1. AuCdAs [P3m1]: hybrid DFT (HSE06) (remark: doubtful: it relaxed to a cell whose proportions differ from the given one's by over 8%) volume 21.5 Å³ per atom
2. NbMo3CN3 [P3m1]: SevenNet-l3i5 (machine-learned potential) volume 10.6 Å³ per atom
3. CdBiSbTe [R3m]: DFT (PBEsol) volume 38.2 Å³ per atom
4. BaZnCdO3 [Imm2]: r²SCAN+D3(BJ)-ATM volume 14.6 Å³ per atom
5. ZnSiN2 [P3m1], +1.5% uniaxial strain along [11-20]: DFT (r2SCAN) volume 10.6 Å³ per atom
6. SnP [R-3m]: DFT-LDA volume 25.6 Å³ per atom
7. Ba3Pd3Zn3AlSi2 [Cm]: DFT (PBEsol) volume 23.2 Å³ per atom
8. BeZnS2 [P-4m2]: LAK volume 17.4 Å³ per atom
9. Na2LiP [P6_3/mmc]: hybrid DFT (HSE06) volume 20.0 Å³ per atom
10. LaGa2AlSb4 [C2/m]: DFT (PBEsol) volume 25.3 Å³ per atom
11. KCoO2 [P4/nmm], -2% biaxial strain in the (001) plane: DFT (PBEsol) (remark: not the ground state) volume 13.9 Å³ per atom; vs experimental value: unstrained KCoO2 (P4/nmm): volume = 14.36 Å³/atom (diffraction)
12. AuLaO2 [P6_3/mmc]: hybrid DFT (HSE06) volume 16.0 Å³ per atom
13. CdRh2In [Fm-3m]: rMS-RPBEl volume 16.4 Å³ per atom
14. Cd3Zn3S2Te4 [P3m1]: Stillinger-Weber (force field) volume 27.8 Å³ per atom
15. KBeP [P-6m2]: PET-MAD-S 1.6 (machine-learned potential) volume 20.7 Å³ per atom
16. NaCdAs [F-43m]: HSEsol volume 22.7 Å³ per atom; vs experimental value: NaCdAs (Pnma): volume = 22.71 Å³/atom (diffraction)